First-principles data

Q: What does r2SCAN meta-GGA give for the (210) surface of BaAu in Pnma?
A: The workfunction is 2.37 eV.

Task: estimate the r2SCAN meta-GGA result for LiCaAsO₄ in Cmcm.
Answer: net magnetic moment μ 0.00 Bohr magnetons per atom

Task: estimate the r2SCAN meta-GGA result for Ba₂Ta₂O₇ in Fd3̄m.
Answer: mean atomic volume 14.7 Å3/atom

Q: What does the RPA on the spins' coupling (on r2SCAN+U's orbitals) give for nchwaningite (Mn₂SiO₃(OH)₂·H₂O)?
A: The RPA ferromagnetic stabilization energy is -17 meV per magnetic atom.

Task: estimate the r2SCAN meta-GGA result for the (10-12) surface of ZrTi2 in P6/mmm.
Answer: E_surf 1.92 J/m^2

Q: What does derived from r2SCAN and from the RPA on formation and cohesion (on r2SCAN's orbitals) give for ScTiO in P4/nmm?
A: The absolute difference between the RPA and DFT formation energies is 0.07 eV/atom.

Task: estimate the r2SCAN meta-GGA result for η′-Cu₆Sn₅.
Answer: shear modulus of elasticity 44 GPa and Young's modulus E 113 GPa
Experimentally, it has a shear modulus of 32.68 GPa (293 K, from Young's modulus and Poisson's ratio measured in compression) and a Young's modulus of 112.3 GPa (nanoindentation).

Q: What does r2SCAN+rVV10 give for tetragonal TlInSe2 in I4/mcm?
A: The formation energy per atom is -0.67 eV/atom.